Calculated properties

ordered LaSe0.75S0.25 (Pm-3m, No. 221)
functional: GGA-PBE
bulk modulus K: 72 GPa

Cd3Zn3STe5 (P3m1, No. 156)
functional: PET-OMat-S+D3(BJ) (machine-learned potential)
bulk modulus K: 46 GPa

scandium indium nitride (Sc5InN6) (P-3m1, No. 164)
functional: MACE-MPA-0 (machine-learned potential)
bulk modulus K: 184 GPa

Zn4Te2SSe (C2, No. 5), C2 site ordering
functional: PET-OMat-S (machine-learned potential)
bulk modulus K: 50 GPa

rock-salt SnS (Fm-3m)
functional: GGA-PBE
bulk modulus K: 54 GPa
experiment: SnS (Pnma): bulk modulus 36.6 GPa (synchrotron powder XRD under pressure)

MnNbP2 (P-3m1)
functional: MACE-MPA-0 (machine-learned potential)
bulk modulus K: 148 GPa

wurtzite mercury telluride, using the CdTe cell parameters
functional: GGA-PBEsol
bulk modulus K: 44 GPa
experiment: unstrained HgTe (4-coordinated): bulk modulus 42.3 GPa

Nb (Im-3m)
functional: GGA-PBE
bulk modulus K: 170 GPa
experiment: bulk modulus 170 GPa

Hf2ZrCN2 (I4/mmm)
functional: PET-OMat-S (machine-learned potential)
bulk modulus K: 241 GPa

zinc-blende gallium antimonide (F-43m, No. 216)
functional: GGA-PBE
bulk modulus K: 45 GPa
experiment: bulk modulus 56.3 GPa (zincblende)

barium gold selenide (BaAu2Se2) (I4/mmm, No. 139)
functional: DFT-LDA
bulk modulus K: 78 GPa

cadmium silicon arsenide (P3m1, No. 156)
functional: PET-MAD-S 1.6 (machine-learned potential)
bulk modulus K: 58 GPa

zirconium scandium nitride (ZrSc5N6) (C2/m, No. 12)
functional: PET-OMat-S (machine-learned potential)
bulk modulus K: 204 GPa

Ni3Ag2Cu7 intermetallic (P-4m2, No. 115)
functional: PET-OMat-S (machine-learned potential)
bulk modulus K: 146 GPa

ordered Sn0.5Si0.5O2 (P2, No. 3)
functional: SevenNet-0+D3(BJ) (machine-learned potential)
bulk modulus K: 24 GPa

Mo2Ga3 (P4/m)
functional: PET-OMat-S (machine-learned potential)
bulk modulus K: 150 GPa

hafnium titanium niobium nitride (HfTiNbN3) (P3m1, No. 156)
functional: PET-OMAD-S (machine-learned potential)
bulk modulus K: 276 GPa

KYPt2P2 (Pmm2)
functional: PET-MAD-S 1.6 (machine-learned potential)
bulk modulus K: 90 GPa

Ag2CuSn intermetallic (Pmm2, No. 25)
functional: PET-OMAD-S (machine-learned potential)
bulk modulus K: 102 GPa

Zn5Al3 (F222)
functional: PET-OMat-S (machine-learned potential)
bulk modulus K: 63 GPa

NaMgBi intermetallic (P4/nmm, No. 129)
functional: r²SCAN
bulk modulus K: 26 GPa

cubic perovskite KPbCl3
functional: GGA-PBEsol
bulk modulus K: 25 GPa

lanthanum indium boride (La3InB) (Pm-3m, No. 221), using the La3InC cell parameters
functional: GGA-PBE
bulk modulus K: 54 GPa

strontium lead titanium oxide (SrPbTi2O6) (Fm-3m, No. 225)
functional: MACE-MPA-0 (machine-learned potential)
bulk modulus K: 174 GPa